First-principles data

With r2SCAN+rVV10, we obtain for urea (CH4N2O) (P-42_1m) a computed smallest valence-to-conduction band gap at the same k-point of 5.531 eV. Experiment gives CH4N2O (P-421m) an optical gap of 6.18 eV (optical data). With HSE, we obtain for YBa4SbSe8 (Cmmm) a computed smallest valence-to-conduction band gap at the same k-point of 0.369 eV. With HSE, we obtain for Cs2Na2HfSe4 (cesium sodium hafnium selenide) (C222) (cell parameters taken from Cs2Ag2HfSe4) a computed smallest valence-to-conduction band gap at the same k-point of 3.636 eV. Calculations on Na3AuTe2 (sodium gold telluride) (I4_132) (uniaxial strain ∥ [111]: +1.2%) with HSE yield a computed smallest valence-to-conduction band gap at the same k-point of 2.950 eV, a strain-induced change in total energy of 0.298 meV/atom and a uniaxial stress σ (positive in tension) of 0.299 GPa. With GW (G₀W₀@r2SCAN), we obtain for BaSb3 (barium antimonide) (P2_1/c) (pressure: 2 GPa) a computed smallest valence-to-conduction band gap at the same k-point of 0.896 eV. Calculations on W4S3Se5 (Pm) (-0.8% (001) biaxial strain) with HSE06@PBE yield a computed smallest valence-to-conduction band gap at the same k-point of 1.679 eV. Calculations on CdMgCa2Sr2P4 (Cm) (+2% strain along the [100] axis, no transverse cell relaxation) with HSE yield a computed smallest valence-to-conduction band gap at the same k-point of 2.015 eV. Calculations on CH7F5N6O2S (P-1) (pressure: 1 GPa) with HSE06+D3(BJ) yield a computed smallest valence-to-conduction band gap at the same k-point of 4.989 eV. Calculations on 1T-TiS2 with sX-LDA yield a computed smallest valence-to-conduction band gap at the same k-point of 1.091 eV. Calculations on C5H13Cl3N2Zn (P2_1) with TASK yield a computed smallest valence-to-conduction band gap at the same k-point of 7.342 eV. Calculations on AlGaTe2 (aluminum gallium telluride) (Cm) (-1.5% (001) biaxial strain) with HSE06+D3 yield a computed smallest valence-to-conduction band gap at the same k-point of 2.229 eV, a directionally averaged hole effective mass (harmonic mean) of 0.343 m_e, a strain-induced change in total energy of 4.012 meV/atom and a mean in-plane stress σ_∥ (positive = tensile) of -1.364 GPa. Calculations on Ge7Si (Cm) with HSE06@PBE yield a computed smallest valence-to-conduction band gap at the same k-point of 0.839 eV.